DFT results

crystal & space group & case & observed & theory & result \\
\hline
ScInN₂ & P4/mmm & - & - & DFT-PBE & calculated smallest direct gap 0.942 eV \\
ZnMn₃F₈ & P4̄2m & - & - & DFT-PBEsol & formation energy -2.2 eV/atom \\
β-V₂Mn₂O₇ & - & +3% (100) biaxial strain & unstrained V2Mn2O7 (alpha, triclinic, P-1): ordered moment = 5.19 μB (single crystal, for Mn, 4 K, single-crystal neutron diffraction refinement) & PW91 & largest spin moment on one atom 4.170 μB \\
TaTiW2 & Pmmm & - & - & optB88-vdW & volume 17 Å³/atom \\
rock-salt LaSe & Fm3̄m & - & Debye temperature = 231 K (calorimetric, low-temperature specific heat) & DFT-PBEsol & elastic constant C44 16.47 GPa; Poisson's ratio (Hill average) 0.305; longitudinal speed of sound in a polycrystal 4.337 km/s; transverse speed of sound in a polycrystal 2.299 km/s; elastic Debye temperature 254.1 K \\
macedonite (TiPbO₃) & - & - & volume = 12.63 Å³/atom (diffraction) & rev-vdW-DF2 & volume 13 Å³/atom \\
cubic AlKO₂ & - & lattice fixed to that of RbAlO₂ & - & HSE06@PBE & calculated band gap 4.5 eV \\
InHf₂C MAX phase & - & - & - & DFT-PBEsol & density of states within about 0.2 eV of the Fermi level 0.250 states/eV per atom \\
L12 NiFe₃ & Pm3̄m & -2.4% (111) biaxial strain & - & EAM (force field) & energy relative to the unstrained cell 23.07 meV/atom; mean in-plane stress, positive in tension -16.28 GPa \\
Ba4EuAl2Si7 & C2/m & - & - & PBE+U & volume 27 Å³/atom \\
TiHfSr₂O₆ & P4/mmm & - & - & DFT-PBEsol & volume 13 Å³/atom \\
melilite-type MgBa₂Ge₂O₇ & - & - & - & DFT-r2SCAN & density 4.722 g/cm³; mean distance to the nearest neighbour 1.925 Å; lattice constant a 8.387 Å; lattice constant c 5.562 Å; mean distance from the Mg site to its 4 nearest neighbours 1.962 Å \\
CsCl-type CuTi & - & - & - & DFT-PBEsol & density of states within about 0.2 eV of the Fermi level 1.855 states/eV per atom; mean Fermi velocity 2.021 10⁵ m/s; elastic constant C11 141.7 GPa; elastic constant C12 145.6 GPa; elastic constant C44 54.42 GPa; shear modulus (Hill average) 20.13 GPa \\
Mg₂GeZn₂O₅ & R3m & - & - & PW91 & hole mass (harmonic mean over directions) 4.073 m_e \\
Pt₃PdGe₂Si₂ & Pm & - & - & DFT-PBE & mean distance from the Pd site to its 10 nearest neighbours 2.739 Å \\
Sc2Bi2AsCl & P3m1 & - & - & r²SCAN+D3(BJ) & density of states within about 0.4 eV of the Fermi level 0.704 states/eV per atom \\